Calculated properties

tetragonal Pb<sub>2</sub>HfZrO<sub>6</sub> (P4/mmm) | revPBE (remark: doubtful) | m<sub>h</sub>* (harmonic average over directions): 0.479 m_0
monoclinic HfTiGe<sub>2</sub>O<sub>8</sub> (Pm), ε_[010] = +1.6%, uniaxial | MACE-MPA-0 (machine-learned potential) (remark: doubtful) | energy difference ΔE with respect to the unstrained lattice: 1.713 meV per atom | uniaxial stress (+ tensile, − compressive): 1.970 GPa
trigonal VSiC<sub>2</sub> (P3m1), using the TaSiC<sub>2</sub> cell parameters | DFT (PBEsol) | average DOS within approximately ±0.2 eV of the Fermi level: 0.520 states/eV per atom
TiMo (Cmmm), +1% uniaxial strain along [010] | SevenNet-l3i5 (machine-learned potential) | energy difference ΔE with respect to the unstrained lattice: 0.659 meV per atom | uniaxial stress (+ tensile, − compressive): 1.319 GPa
monoclinic Li<sub>6</sub>NbAsO<sub>8</sub> (P2), ε_[010] = +1%, uniaxial | PET-MAD-S 1.6+D3(BJ) (machine-learned potential) | energy difference ΔE with respect to the unstrained lattice: 0.452 meV per atom | uniaxial stress (+ tensile, − compressive): 1.587 GPa
orthorhombic CSi<sub>7</sub> (Amm2), +1.2% biaxial strain parallel to (100) | MEAM (force field) | energy difference ΔE with respect to the unstrained lattice: 3.564 meV per atom | direction-averaged in-plane stress σ<sub>ip</sub> (positive for tension): 2.658 GPa
monoclinic WSn<sub>2</sub>Se<sub>6</sub> (C2/m) | rev-vdW-DF2 | average W-site bond length (6 nearest neighbors): 2.562 angstrom
BaFeO3 (Pm-3m), spins alternating (001) planes | DFT (PBEsol) | average DOS within approximately ±0.4 eV of the Fermi level: 0.270 states/eV per atom | max. atomic spin moment m<sub>s</sub>: 2.678 μ_B | energy difference E − E(FM start): 54.24 meV per Fe atom
B2 IrAl (Pm-3m) | r2SCAN meta-GGA | volume per atom: 13.4 Å3/atom
hexagonal SiO<sub>2</sub> (P6<sub>4</sub>22), ε_[1-100] = -0.75%, uniaxial | DFT (PBEsol) | mean transverse strain ε<sub>trans</sub>: 0.242 %
hexagonal Pt<sub>3</sub>In<sub>2</sub> (P6<sub>3</sub>/mmc) | PET-OMAD-S (machine-learned potential) | volume per atom: 18.5 Å3/atom
Li2TaNbO6 (R3), +1.5% biaxial strain in the (0001) plane, other dimensions held | HSE06@PBE | calculated electronic band gap: 5.99 eV
monoclinic Ta<sub>8</sub>Nb<sub>2</sub>C<sub>5</sub> (C2/m) | DFT (PBEsol) | K<sub>0</sub>: 265 GPa
orthorhombic InGaAlN<sub>3</sub> (Cmc2<sub>1</sub>), +1% biaxial strain parallel to (010) | DFT (PBEsol) | energy difference ΔE with respect to the unstrained lattice: 2.327 meV per atom | direction-averaged in-plane stress σ<sub>ip</sub> (positive for tension): 3.136 GPa
cubic NaS (Pm-3m) | r2SCAN meta-GGA | density ρ: 2.402 g/cm³ | ⟨d<sub>NN</sub>⟩: 2.913 angstrom | a-axis lattice constant: 3.364 angstrom | shortest interatomic distance involving Na: 2.913 angstrom; vs expt.: NaS (α, Na2O2 type, P-62m): density 2.01 g/cm³
LuGaO3 (P3m1) | DFT (PBEsol) | lowest optical phonon frequency at Γ (imaginary shown as negative): 88.34 cm⁻¹ | direction-averaged optical dielectric constant: 4.640 | mean long-wavelength refractive index: 2.154
orthorhombic TaNbNi<sub>6</sub> (Pmm2), +1.5% biaxial strain parallel to (100) | WC | average DOS within approximately ±0.2 eV of the Fermi level: 0.668 states/eV per atom
HfSnSSe<sub>3</sub>, isolated sheet, isotropic in-plane strain of +1.5% | HSE06 hybrid DFT | calculated direct gap E<sub>g</sub>,dir: 1.143 eV
monoclinic FeCo<sub>2</sub>Ni (C2/m) | EAM (force field) (remark: without LO-TO splitting) | ω<sub>max</sub>(Γ): 323 cm⁻¹
orthorhombic Sn<sub>3</sub>HfZr<sub>2</sub>O<sub>9</sub> (Cmmm) | SevenNet-0 (machine-learned potential) | formation enthalpy: -2.38 eV/atom
C40 TaSi<sub>2</sub> (P6<sub>2</sub>22) | DFT-LDA | average DOS within approximately ±0.2 eV of the Fermi level: 0.364 states/eV per atom
monoclinic Mg<sub>3</sub>CdF<sub>8</sub> (P2/m) | DFT (PBE) | configurational energy (Pmmm ordering taken as zero): -12.24 meV per atom
trigonal InAlN<sub>2</sub> (P3m1) | HSE06 hybrid DFT | calculated direct gap E<sub>g</sub>,dir: 1.730 eV; vs expt.: Al0.5In0.5N (alloy, wurtzite, P63mc): optical gap 2.56 eV (film, sputtered on sapphire, degenerate n-type 10^20-10^21 cm-3, Burstein-Moss shifted)
trigonal ZrSSe (P3m1) | PET-OMat-S+D3(BJ) (machine-learned potential) | G<sub>VRH</sub>: 27.09 GPa | Hill-averaged Young's modulus: 66.41 GPa | C11: 122.0 GPa | C12: 29.66 GPa | C13: 13.06 GPa | C33: 48.85 GPa
trigonal MgZnO<sub>2</sub> (P3m1), -1% biaxial strain parallel to (0001) | DFT (PBE) | lattice strain Δd/d<sub>0</sub> of the (0001) planes: 1.004 %
WNbS<sub>3</sub>Se, isolated sheet, +0.75% in-plane uniaxial strain perpendicular to the shortest lattice vector | DFT-LDA (remark: doubtful) | work function: 6.09 eV
EuCo4C (P6/mmm) | PBE+U | volume per atom: 12.6 Å3/atom
trigonal GeSc<sub>4</sub>Te<sub>7</sub> (P-3m1), -0.8% biaxial strain parallel to (0001) | vdW-DF-cx | volume per atom: 28.8 Å3/atom
rhombohedral CuZnPb<sub>2</sub>O<sub>6</sub> (R3) | PBE+U | calculated electronic band gap: 0.00 eV
orthorhombic ZrGe<sub>2</sub> (Cmcm), ε_[100] = +1.2%, uniaxial | MACE-MPA-0 (machine-learned potential) | energy difference ΔE with respect to the unstrained lattice: 1.541 meV per atom | uniaxial stress (+ tensile, − compressive): 2.233 GPa
rhombohedral AsSb<sub>3</sub>Se<sub>2</sub>Te<sub>4</sub> (R3m) | PBE+D3(BJ) (remark: doubtful: the gap is so narrow that the bands may be crossed or inverted) | calculated direct gap E<sub>g</sub>,dir: 0.076 eV
vacancy-ordered double perovskite Cs<sub>2</sub>SnCl<sub>6</sub>, at p = 2 GPa | r2SCAN meta-GGA | volume per atom: 28.5 Å3/atom; vs expt.: Cs2SnCl6 (Fm-3m) at ambient pressure: volume 30.77 Å³/atom (diffraction)